| crystal | symmetry | system | functional | remark | result | lab value |
|---|---|---|---|---|---|---|
| AgCuMn2Sb2 | No. 115 | +0.75% biaxial strain in the (001) plane | GGA-PBE | - | magnetization M 0.0 μB per atom | - |
| Zn3InGaO6 | No. 160 | +3.6% biaxial strain in the (0001) plane, other dimensions held | DFT-LDA | - | me* 0.17 m0 | unstrained Zn3InGaO6 (R-3m): electron mass = 0.2 m_e (Seebeck coefficient against carrier density) |
| BaMnF4 | Cmc21 | - | r²SCAN | - | largest atomic spin magnetic moment 4.600 Bohr magnetons | ordered moment = 4.8 μB (for Mn, neutron diffraction) |
| Gd2EuO3 | Imm2 | +4.5% uniaxial strain along [100], other dimensions held | r²SCAN | doubtful: the cells may be in different spin or electronic states, so their differences needn't come from the stated change | N(E) within ~0.4 eV of EF 0.546 states/eV per atom; largest atomic spin magnetic moment 6.807 Bohr magnetons | - |
| BiAsS3 | - | free-standing 2D crystal, on the lattice of BiSbS3 | GGA-PBEsol | - | VBM depth below vacuum 6.0 eV | - |
| Sn2ZrTiO6 | Amm2 | -1.5% biaxial strain in the (001) plane | r²SCAN | - | E_strained − E_unstrained 5.582 meV per atom; ⟨σ∥⟩ (tension positive) -4.141 GPa | - |
| calcite CaCO3 | - | - | r²SCAN | - | average volume per atom 12 Å^3/atom | volume = 12.25 Å³/atom (297 K, diffraction) |
| ordered HfS1.5Se0.5 | No. 44 | - | r2SCAN+D3(BJ) | - | calculated density 6.445 g/cc; average nearest-neighbour interatomic distance 2.556 Å; lattice parameter a 3.548 Å; unit-cell parameter b 25.17 Å; unit cell dimension c 6.140 Å; average Hf-site bond length (6 nearest neighbors) 2.586 Å | - |
| Al2ZrO5 | No. 63 | +2% biaxial strain in the (001) plane | HSE03 | - | computed energy gap 6.1 eV | - |
| Cd2PI | No. 156 | - | PBE+D3(BJ) | doubtful: the gap is so narrow that the bands may be crossed or inverted | computed energy gap 0.1 eV | - |
| WTaS3Te | No. 156 | on the lattice of WReS3Te | DFT-LDA | - | N(E) within ~0.2 eV of EF 0.428 states/eV per atom | - |
| Al2NP | P3m1 | -4.5% biaxial strain in the (0001) plane | GGA-PBE | - | lattice parameter a 3.330 Å; unit cell dimension c 5.931 Å; calculated density 2.884 g/cc; average nearest-neighbour interatomic distance 2.010 Å; shortest bond length from Al to its first coordination sphere 1.908 Å; longest Al bond length in the first coordination shell 1.995 Å | - |
| InGaAl2AsSb3 | Pm | -2% uniaxial strain along [010] | r²SCAN | - | computed energy gap 0.4 eV | - |
| SnMgO2 | Imma | +1% biaxial strain in the (001) plane | HSE | - | computed energy gap 2.5 eV | - |
| ordered Mg0.5Zn0.5Se | No. 156 | -1.6% biaxial strain in the (0001) plane | PBEsol+D3(BJ) | - | computed energy gap 1.9 eV | - |
| Mn6AlBSb | No. 174 | no spin | SCAN | doubtful: it includes the strain energy of another functional's geometry | total energy relative to the ferromagnetically initialized calculation 616.6 meV per Mn atom | - |
| ZrTaSiGe | No. 25 | +1% biaxial strain in the (010) plane | GGA-PBEsol | - | longest Zr bond length in the first coordination shell 3.184 Å; lattice strain perpendicular to the (010) planes -0.963 % | - |
| 1T-HfS2 | No. 164 | -3% biaxial strain in the (0001) plane | DFT-LDA | - | average volume per atom 20 Å^3/atom | - |
| In2V2O3S3 | No. 5 | - | GGA-PBE | - | average volume per atom 17 Å^3/atom | - |
| ordered Si0.5Ge0.5 | No. 194 | - | MS2 | doubtful: it includes the strain energy of another functional's geometry | formation energy per atom 0.5 eV per atom | - |
| Rb2Co2As2O7 | No. 44 | - | PBE+U | - | formation energy per atom -1.6 eV per atom | - |
| Al3As2Sb | No. 119 | - | PW91 | - | average volume per atom 26 Å^3/atom | - |
| Sc2InN3 | P-3m1 | +3% biaxial strain in the (0001) plane, other dimensions held | DFT-LDA | - | E_strained − E_unstrained 32.43 meV per atom; ⟨σ∥⟩ (tension positive) 14.33 GPa | - |
| Ru2CoNi | No. 123 | on the lattice of Fe2CoNi | DFT-LDA | - | magnetization M 0.2 μB per atom | - |
| Zr2TlC | P63/mmc | - | DFT-LDA | - | computed energy gap 0.0 eV | - |
| GeSi2N4 | No. 11 | -0.8% biaxial strain in the (001) plane | GFN1-xTB (tight binding) | - | computed smallest direct gap 3.958 eV | - |
| Pb4Sn2Bi2O13 | No. 44 | - | HSE | - | computed smallest direct gap 2.491 eV | - |
| TaSe2 | - | free-standing 2D crystal, +1% uniaxial strain in its plane, at right angles to a shortest lattice vector | PET-MAD-S 1.6 (machine-learned potential) | - | E_strained − E_unstrained 0.780 meV per atom; uniaxial membrane stress (negative in compression) 0.703 N/m | - |
| NbCr2RuCN | No. 6 | +2% biaxial strain in the (001) plane | SevenNet-0 (machine-learned potential) | doubtful: it relaxed to a cell whose proportions differ from the given one's by over 8% | average volume per atom 11 Å^3/atom | - |
| ordered Ga0.75Al0.25As | No. 156 | +0.5% biaxial strain in the (0001) plane | SevenNet-0 (machine-learned potential) | - | average volume per atom 24 Å^3/atom | - |
| Zn3SeTe2 | No. 44 | - | GGA-PBE | - | computed smallest direct gap 0.918 eV | - |
| Fe2Sb | No. 129 | - | GGA-PBE | not the ground state | lattice parameter a 3.838 Å; unit cell dimension c 6.366 Å | - |